{"formula": "HfNi4As2", "sg": "P42/mnm", "case": "(211) surface", "xc": "BEEF-vdW, on RPBE's structures", "BEEF-vdW nitrogen adsorption energy E_ads [eV]": -0.11}
{"formula": "L10 CrPt", "sg": "P4/mmm", "experiment": "CrPt (CuAuI type, P4/mmm): ordered moment 2.24 μB (for Cr, 300 K, atomically ordered)", "xc": "r2SCAN", "largest atomic magnetic moment [Bohr magnetons]": 3.06, "magnetization [T]": 0.00, "magnitude of the spin polarization at the Fermi level [%]": 0.00, "energy of the lowest non-ferromagnetic order relative to the ferromagnetic state [meV per magnetic atom]": -429}
{"formula": "Cd4BeTe5", "sg": "I-4", "case": "(132) surface", "xc": "HSE06, as a correction to r²SCAN+rVV10", "ionization energy I from DFT-HSE06 [eV]": 5.73, "electron affinity χ of the lowest-energy surface calculated with HSE06 [eV]": 3.75}
{"formula": "A15 trivanadium silicide", "case": "compare: elements", "experiment": "volume 13.03 Å³/atom (diffraction), formation enthalpy -154.9 kJ/mol, or -0.4014 eV/atom (cubic)", "xc": "LDA", "V0 (LDA) [Å³ per atom]": 12.22, "energy of formation ΔEf (DFT-LDA) [eV per atom]": -0.512, "largest atomic magnetic moment in the local density approximation [Bohr magnetons]": 0.00}
{"formula": "Ta2Mn3Ru", "sg": "P63/mmc", "xc": "r2SCAN", "magnetic moment per atom [μB/atom]": 0.00}
{"formula": "CsSmS2", "sg": "R-3m", "xc": "HSE06", "remark": "4f levels left out", "calculated bandgap [eV]": 2.99}
{"formula": "lead manganese tungstate", "sg": "Fm-3m", "xc": "r²SCAN+U", "E_f [eV per atom]": -1.84}
{"formula": "FeSbTe", "sg": "P21/c", "xc": "r²SCAN+rVV10", "volume [Å³ per atom]": 20.2}